Calculated properties

Compound & Symmetry & Case & Method & Remark & Result & lab value \\
\hline
orthorhombic CoPdB$_{2}$ & Pmc2$_{1}$ & lattice fixed to that of CoNiB$_{2}$ & HSE06 & - & near-Fermi-level density of states (DOS, window half-width ≈ 0.2 eV) 0.342 states/eV per atom & - \\
UNi4Al & F-43m & +3% biaxial strain in the (001) plane & PBEsol & doubtful: the average over energy may be far from the value at the Fermi level itself, and can even change the other way & near-Fermi-level density of states (DOS, window half-width ≈ 0.2 eV) 1.499 states/eV per atom & - \\
L21 NbCo$_{2}$Al & - & - & HSE06 & - & near-Fermi-level density of states (DOS, window half-width ≈ 0.2 eV) 0.231 states/eV per atom; electron spin polarization in an energy window around E$_{F}$ 7.07 %; maximum atom-resolved spin moment 1.423 Bohr magnetons & ordered moment 0.67 μB (for Co) \\
orthorhombic MoCuO$_{4}$ & Cmmm & - & PBEsol & - & near-Fermi-level density of states (DOS, window half-width ≈ 0.2 eV) 0.330 states/eV per atom; electron spin polarization in an energy window around E$_{F}$ 0.38 %; maximum atom-resolved spin moment 0.197 Bohr magnetons & - \\
Hf2Co6C & Fm-3m & no spin & HLE17 & - & near-Fermi-level density of states (DOS, window half-width ≈ 0.2 eV) 1.055 states/eV per atom & - \\
trigonal Tl$_{2}$LiMnH$_{6}$ & P-3m1 & - & PBEsol & - & near-Fermi-level density of states (DOS, window half-width ≈ 0.2 eV) 0.309 states/eV per atom; electron spin polarization in an energy window around E$_{F}$ -99.84 %; G$_{VRH}$ 9.62 GPa; VRH Young's modulus 25.05 GPa; second-order elastic constant C$_{11}$ 33.23 GPa; second-order elastic constant C$_{12}$ 9.61 GPa & - \\
hexagonal TiNi$_{3}$SiGe & P-6m2 & - & LDA & - & near-Fermi-level density of states (DOS, window half-width ≈ 0.2 eV) 0.723 states/eV per atom & - \\
trigonal PtCoCu$_{2}$Al$_{6}$ & P3m1 & - & LDA & - & near-Fermi-level density of states (DOS, window half-width ≈ 0.2 eV) 0.234 states/eV per atom & - \\
tetragonal CoNi$_{5}$Cu$_{4}$ & P4/mmm & -2.4% strain along [100], no Poisson relaxation & r2SCAN & doubtful: the average over energy may be far from the value at the Fermi level itself, and can even change the other way & near-Fermi-level density of states (DOS, window half-width ≈ 0.2 eV) 0.873 states/eV per atom & - \\
orthorhombic MoCr$_{2}$Ge & Ama2 & under 3 GPa pressure & PBEsol & - & near-Fermi-level density of states (DOS, window half-width ≈ 0.2 eV) 0.699 states/eV per atom & - \\
rhombohedral Sc$_{2}$InSe & R3m & - & MS1 & - & near-Fermi-level density of states (DOS, window half-width ≈ 0.2 eV) 0.618 states/eV per atom; mean Fermi velocity ⟨v$_{F}$⟩ 3.565 10⁵ m/s & - \\
rhombohedral MgTi$_{2}$C & R-3m & under +1.8% shear between [11-20] and [0001] & v2-sregTM & - & near-Fermi-level density of states (DOS, window half-width ≈ 0.2 eV) 0.531 states/eV per atom; mean Fermi velocity ⟨v$_{F}$⟩ 2.763 10⁵ m/s & - \\
tetragonal MnFe$_{2}$Pt$_{2}$Pd$_{5}$ & P4/mmm & - & r2SCAN & - & near-Fermi-level density of states (DOS, window half-width ≈ 0.2 eV) 0.703 states/eV per atom; electron spin polarization in an energy window around E$_{F}$ -40.11 %; maximum atom-resolved spin moment 4.080 Bohr magnetons & - \\
TiNb2 & Cmcm & - & PBEsol & - & near-Fermi-level density of states (DOS, window half-width ≈ 0.2 eV) 1.532 states/eV per atom & - \\
tetragonal ordered Hf$_{0.5}$Ti$_{0.5}$Zr$_{2}$Ga$_{2}$ & P4/m & - & r2SCAN+SOC & - & near-Fermi-level density of states (DOS, window half-width ≈ 0.2 eV) 0.626 states/eV per atom; maximum atom-resolved spin moment 1.168 Bohr magnetons; largest absolute orbital contribution to an atom's magnetic moment 0.031 Bohr magnetons & - \\
CaFeCoC2 & I-4m2 & - & r2SCAN+rVV10 & - & near-Fermi-level density of states (DOS, window half-width ≈ 0.2 eV) 0.391 states/eV per atom & - \\